DFT results

Within r²SCAN, MgZnO2 (space group R-3m) (-1.5% uniaxial strain along [0001]) is found to have a strain energy per atom of 2.055 meV/atom and an applied uniaxial stress (σ > 0 for tension) of -4.518 GPa.
Within r²SCAN, Zr5TiN6 (space group Pmmm) is found to have a formation energy per atom of -1.96 eV atom⁻¹.
Within PET-OMat-S (machine-learned potential), InFe<sub>2</sub>Tm (space group Fm-3m, cubic) is found to have a Hill shear modulus of 27.66 GPa, a Hill Young's modulus E<sub>H</sub> of 70.90 GPa, an elastic modulus C<sub>11</sub> of 65.31 GPa, an elastic modulus C<sub>12</sub> of 48.53 GPa, an elastic modulus C<sub>44</sub> of 57.88 GPa and a Hill-averaged Poisson ratio of 0.282.
Sn<sub>2</sub>Pd<sub>2</sub>Eu (space group P4/nmm, tetragonal) (under biaxial strain of +0.75% in the (100) plane) was studied in GGA-PBEsol, where its lattice parameter c equals 10.77 Å, its volumetric mass density equals 9.042 g/cc, its mean nearest-neighbour distance equals 2.791 Å, its shortest Eu nearest-neighbour distance equals 3.452 Å, its longest Eu bond length in the first coordination shell equals 3.583 Å and its strain perpendicular to the (100) plane equals -0.941 %. Experimentally, unstrained Sn2Pd2Eu (P4/nmm) has a = 4.624, c = 10.458 Å (single crystal, single-crystal X-ray diffraction).
PtNiCo<sub>2</sub> (space group I4/mmm, tetragonal) was studied in EAM (force field), where its K<sub>0</sub> equals 196 GPa.
W<sub>2</sub>CdMgO<sub>8</sub> (space group P2, monoclinic) (+3.6% [001] uniaxial strain) was studied in GGA-PBE, where its strain energy per atom equals 8.157 meV/atom and its applied uniaxial stress (σ > 0 for tension) equals 6.158 GPa.
rock-salt lanthanum nitride (space group Fm-3m, cubic) was studied in GGA-PBE, where its formation energy per atom equals -1.27 eV atom⁻¹. When LaN (Fm-3m) is measured, the formation enthalpy is -302 kJ/mol (rock salt).
vanadium disulfide (VS<sub>2</sub>) (space group P4<sub>2</sub>/mnm, tetragonal) was studied in AM05, where its density of states within about 0.2 eV of the Fermi energy equals 0.758 states/eV per atom.
Within PET-MAD-S 1.6 (machine-learned potential), Nb<sub>8</sub>AsP<sub>7</sub> (space group C2, monoclinic) (under biaxial strain of +1.5% in the (001) plane) is found to have a strain energy per atom of 8.275 meV/atom and a mean biaxial stress (tension positive) of 5.389 GPa.
InZn<sub>2</sub>Zr (space group P4/mmm, tetragonal) was studied in GGA-PBEsol, where its lowest optical phonon frequency at Γ (imaginary shown as negative) equals 105.8 1/cm.
Within DFT-LDA, Cu<sub>4</sub>PtLu (space group F-43m, cubic) is found to have an average volume per atom of 13.2 Å³/atom.
Within SCAN, a two-dimensional (2D) nanosheet of W<sub>3</sub>S<sub>4</sub>Se<sub>2</sub> (remark: doubtful) is found to have an electron affinity (EA) of 3.50 eV.
TiZr<sub>6</sub>N<sub>7</sub> (space group R-3m, rhombohedral) was studied in DFT-LDA, where its average volume per atom equals 11.3 Å³/atom.
Within r²SCAN, K3NiF5 (space group P4/mbm) is found to have a magnetic moment per atom of 0.22 μB/atom.
Within GGA-PBE, ScY<sub>2</sub>LaO<sub>6</sub> (space group Cm, monoclinic) is found to have a computed band gap E<sub>g</sub> of 3.33 eV.
B4 zinc oxide was studied in SevenNet-0 (machine-learned potential), where its lowest optical phonon frequency at Γ (imaginary shown as negative) equals 92.94 1/cm.